Task: estimate the rev-vdW-DF2 result for Ag$_{Si}$ in 1T-SiTe$_2$ (1/9 substitution).
Answer: D(E) averaged from about 0.4 eV below to about 0.4 eV above E$_F$ 0.483 states/eV per atom

Task: estimate the PBEsol+D3(BJ) result for Lu$_3$TeSe$_2$H$_3$ [R32].
Answer: hole effective mass m$_h$* harmonically averaged over directions 0.138 m_e and excess enthalpy over a mechanical mixture of P$\bar{6}$m2 LuTeH and P$\bar{6}$m2 LuSeH 26.18 meV per atom

Q: What does HSE06 give for neutral V$_{Au}$ in Ni$_2$AuSn$_2$ [P3m1] (calculated in a cell of 30 atoms)?
A: The D(E) averaged from about 0.4 eV below to about 0.4 eV above E$_F$ is 0.312 states/eV per atom.

Task: estimate the r2SCAN+SOC result for neutral V$_{N}$ (6-fold site) in Mg$_3$TiTa$_3$N$_8$ [R$\bar{3}$m] (calculated in a cell of 30 atoms).
Answer: D(E) averaged from about 0.4 eV below to about 0.4 eV above E$_F$ 0.196 states/eV per atom

Task: estimate the r2SCAN+rVV10 result for Sr$_2$GeO$_4$ [Fddd].
Answer: theoretical widest gap in the density of states around E$_F$ 4.132 eV and theoretical gap between the highest occupied and lowest unoccupied levels 4.132 eV

Task: estimate the MS-B86bl result for CsAgBr$_2$(0 0 1) surface [P4/nmm] (10.1 Å thick film).
Answer: ionisation energy 4.93 eV

Q: What does GGA-PBEsol give for K2RbAg3O6 [P2/m]?
A: The CBM effective mass is 0.72 m_e.

Q: What does HSE06 give for Br$_{F}$ (next to 1 Ga) in MgAg$_2$GaF$_7$ [Imma] (1/28 substitution)?
A: The theoretical widest gap in the density of states around E$_F$ is 3.396 eV and the theoretical gap between the highest occupied and lowest unoccupied levels is 3.396 eV.

Task: estimate the HSE06 result for Ga$_{Ge}$ in ordered Ge$_{0.5}$Si$_2$Sn$_{0.5}$C$_2$ [Cm] (1/5 substitution).
Answer: substitution energy -0.23 eV

Task: estimate the GGA-PBEsol result for Cd$_{Sn}$ (4-fold site) in Ru$_3$Sn$_7$ [Im$\bar{3}$m] (1/28 substitution).
Answer: theoretical gap between the highest occupied and lowest unoccupied levels 0.000 eV

Task: estimate the PET-OMat-S (machine-learned potential) result for V$_3$Cu$_2$ [Fmmm].
Answer: volume 12.9 A^3/atom

Task: estimate the BEEF-vdW result for Ti3VAl2C2 [P-3m1].
Answer: D(E) averaged from about 0.4 eV below to about 0.4 eV above E$_F$ 0.468 states/eV per atom

Task: estimate the PET-OMat-S+D3(BJ) (machine-learned potential) result for Ag$_{Zn}$ in ordered Cd$_{0.25}$Hg$_{0.5}$Zn$_{0.25}$Te [P$\bar{4}$2m] (1/4 substitution).
Answer: substitution energy 0.90 eV

Task: estimate the GGA-PBEsol result for neutral V$_{Si}$ (site 3 of 5) in Ge$_{10}$Si$_5$C [P1] (calculated in a cell of 32 atoms) (remark: doubtful: it relaxed to a cell whose proportions differ from the given one's by over 8%).
Answer: D(E) averaged from about 0.4 eV below to about 0.4 eV above E$_F$ 0.197 states/eV per atom

Q: What does HSE06 give for Hf$_2$NiC(0 0 1) surface [Cmcm] (10.1 Å thick film)?
A: The work function is 3.68 eV.

Q: What does HSE06 give for BaSn$_2$Te$_3$(0 1 0) surface [P$\bar{1}$] (14.0 Å thick film)?
A: The theoretical band-gap energy is 1.21 eV.

Q: What does r²SCAN give for Nb$_6$CN$_2$(10$\bar{1}$0) surface [P$\bar{3}$1m] (4.6 Å thick film)?
A: The surface energy σ is 2.66 J m⁻².

Task: estimate the r2SCAN+SOC result for HfNb$_2$P [Cmcm] (remark: doubtful: it includes the strain energy of another functional's geometry).
Answer: formation energy -0.85 eV per atom

Q: What does r²SCAN give for Cl_Se in BeAg2GeSe4 [No. 82] (1 out of 16)?
A: The net magnetic moment of the simulation cell (spin only) is 1 μ_B and the largest atomic spin magnetic moment is 0.221 μ_B.

Q: What does mBJ give for F$_{Si}$ in hexagonal diamond Si [P6$_3$/mmc] (1/36 substitution)?
A: The theoretical widest gap in the density of states around E$_F$ is 0.481 eV and the theoretical gap between the highest occupied and lowest unoccupied levels is 0.000 eV.
When undoped Si (4-layer polytype, P63/mmc) is measured, the band gap is 1.2 eV (optical transmission).

Task: estimate the r²SCAN result for TiV$_3$ [P4/nmm].
Answer: cell length a 3.009 Å, c-axis lattice parameter 12.59 Å, density 5.845 g cm⁻³, mean NN distance 2.600 Å and minimum atomic pair distance r$_{min}$ 2.547 Å

Q: What does r²SCAN give for a neutral Si vacancy in MgZnSiO4 [Pmc21] (28-atom cell)?
A: The net magnetic moment of the simulation cell (spin only) is 4 μ_B and the largest atomic spin magnetic moment is 0.691 μ_B.

Task: estimate the rMS-RPBEl result for ZrSnS$_3$Se [Pmn2$_1$] (remark: doubtful: it includes the strain energy of another functional's geometry).
Answer: formation energy -0.83 eV per atom

Q: What does r²SCAN give for a (010) surface slab of BaSr$_2$FeO$_5$ (≈12-Å-thick layer with the outermost O substituted by Se, indices in the ordered crystal's lattice basis) (remark: doubtful)?
A: The D(E) averaged from about 0.2 eV below to about 0.2 eV above E$_F$ is 0.149 states/eV per atom and the spin polarization near the Fermi level is 18.60 %.

Q: What does mBEEF give for LaCoPbGeSi [Imm2]?
A: The volume is 20.1 A^3/atom.

Q: What does r2SCAN+D3(BJ) give for a neutral Zr vacancy (site 2 of 3) in Zr5S8 [R-3m] (26-atom cell)?
A: The D(E) averaged from about 0.4 eV below to about 0.4 eV above E$_F$ is 0.242 states/eV per atom.

Task: estimate the GGA-PBEsol result for SrTiO$_3$(0 1 0) surface [P2$_1$/m] (3.8 Å thick film).
Answer: surface energy σ 0.72 J m⁻²

Task: estimate the SevenNet-l3i5 (machine-learned potential) result for ordered Mo$_{0.5}$W$_{0.5}$Fe$_3$Si$_2$ [I4/mmm].
Answer: formation energy -0.28 eV per atom

Task: estimate the TM result for Ba$_{Y}$ in hexagonal Y$_2$O$_3$ [P$\bar{3}$m1] (1/18 substitution).
Answer: net magnetic moment of the simulation cell (spin only) 0.925 μ_B and largest atomic spin magnetic moment 0.112 μ_B

Task: estimate the GGA-PBEsol result for a neutral O vacancy (3-fold site) in UCdO4 [Cmmm] (24-atom cell) (remark: doubtful).
Answer: largest atomic spin magnetic moment 0.625 μ_B

Q: What does vdW-DF-C09 give for neutral V$_{Pt}$ (next to 6 Pt, 1 Sc and 7 Y) in Y$_5$ScPt$_6$ [C2/m] (calculated in a cell of 24 atoms)?
A: The D(E) averaged from about 0.4 eV below to about 0.4 eV above E$_F$ is 0.615 states/eV per atom.

Q: What does AM05 give for a neutral Cu interstitial in MgZn2Se3 [I-4m2] (30-atom cell)?
A: The theoretical widest gap in the density of states around E$_F$ is 1.282 eV and the theoretical gap between the highest occupied and lowest unoccupied levels is 0.000 eV.